silver monofluoride (AgF) (No. 194)
functional: r²SCAN
atomic volume: 17.8 A^3/atom
experimental value: AgF (Fm-3m): volume 14.89 Å³/atom (diffraction)